formula & space group & case & functional & remark & result & measured \\
\hline
monoclinic Ag5Se2Cl & C2/m, monoclinic & (001)-plane biaxial strain: +1.6% & GGA-PBEsol & doubtful: it relaxed to a cell whose proportions differ from the given one's by over 8% & hole conductivity effective mass (directional harmonic mean) 0.578 m₀; elastic strain energy 2.742 meV atom⁻¹; average in-plane stress (σxx + σyy)/2 (tensile > 0) 1.391 GPa & - \\
orthorhombic BaSrHfS4 & Cmcm, orthorhombic & - & GGA-PBEsol & - & formation enthalpy -1.93 eV per atom & - \\
hexagonal Ni7Ge & P-6m2, hexagonal & (0001)-plane biaxial strain: +2.4% & rVV10 & - & magnetization M 0.35 μ_B/atom & - \\
Hf3Ta2CrN6 & P3m1 & - & PBEsol+SOC & - & magnetization M 0.18 μ_B/atom & - \\
cubic Ta2CrMn & Fm-3m, cubic & - & SCAN & - & cell volume per atom 14.1 Å3/atom & - \\
orthorhombic LaPtGeSi & Cmcm, orthorhombic & - & r²SCAN & - & cell volume per atom 20.4 Å3/atom & - \\
orthorhombic Sc7Pd2Te2 & Imm2, orthorhombic & - & r²SCAN & doubtful: it includes the strain energy of another functional's geometry & formation enthalpy -0.86 eV per atom & - \\
rhombohedral In2Ga4AlP7 & R3m, rhombohedral & - & PET-OMAD-S (machine-learned potential) & - & formation enthalpy -0.34 eV per atom & - \\
monoclinic SnPt2MoS8 & P2/m, monoclinic & - & LDA & doubtful: it includes the strain energy of another functional's geometry & formation enthalpy -0.58 eV per atom & - \\
rhombohedral Ba2BiCl & R-3m, rhombohedral & - & DD-RSH-CAM & - & computed bandgap 1.54 eV & - \\
orthorhombic Rh3Pd & Imm2, orthorhombic & - & GGA-PBEsol & - & formation enthalpy 0.11 eV per atom & - \\
cubic Nb2CrMn & Fm-3m, cubic & - & GGA-PBEsol & - & softest optical mode frequency at q = 0 (negative if unstable) 238.1 cm⁻¹ & - \\
rhombohedral ordered Sc0.2In0.4Al0.4N & R3m, rhombohedral & 30% unlike-species pairs, R3m ordering & PET-OMat-S (machine-learned potential) & - & formation enthalpy -0.79 eV per atom & - \\
trigonal ordered Si0.25Ge0.75 & P3m1, trigonal & (0001)-plane biaxial strain: +1.5% & SCAN & - & elastic strain energy 5.952 meV atom⁻¹; average in-plane stress (σxx + σyy)/2 (tensile > 0) 2.808 GPa & - \\
trigonal RaMnSO6 & P312, trigonal & under an applied pressure of 6 GPa & GGA-PBEsol & - & cell volume per atom 12.4 Å3/atom & - \\
2H-elemental silicon & - & +1.5% [0001]/[1-100] shear strain & LDA & - & elastic strain energy 0.673 meV atom⁻¹; σ_shear 0.734 GPa & - \\
MgCdHgTe3 & C2221 & - & PET-MAD-S 1.6+D3(BJ) (machine-learned potential) & - & softest optical mode frequency at q = 0 (negative if unstable) 25.26 cm⁻¹ & - \\
NdScAs & I4/mmm & - & r²SCAN & doubtful: the cell isn't fully relaxed & mean density of states in a window of roughly ±0.2 eV centred on EF 1.049 states/eV per atom; spin polarization around the Fermi energy 74.57 %; highest spin magnetic moment among all atomic sites 3.232 μ_B & - \\
orthorhombic Ca3Mg & Cmcm, orthorhombic & -0.75% axial strain in the [001] direction & PET-OMat-S (machine-learned potential) & - & cell volume per atom 37.4 Å3/atom & - \\
orthorhombic Cu2Ag6In & Immm, orthorhombic & - & r2SCAN+rVV10 & doubtful: it includes the strain energy of another functional's geometry & formation enthalpy 0.06 eV per atom & - \\
rhombohedral RuPt2AgAl4 & R-3m, rhombohedral & - & GAM & doubtful: it includes the strain energy of another functional's geometry & formation enthalpy -0.61 eV per atom & - \\
orthorhombic Pt2Co5Cu & Cmmm, orthorhombic & - & GGA-PBEsol & - & formation enthalpy 0.00 eV per atom & - \\
Ni3Pt4Cu & P4/mmm & - & LDA & - & magnetization M 0.36 μ_B/atom & - \\
NbIr3 & Pm-3m & - & HSE & - & cell volume per atom 14.6 Å3/atom & volume 14.72 Å³/atom (diffraction) \\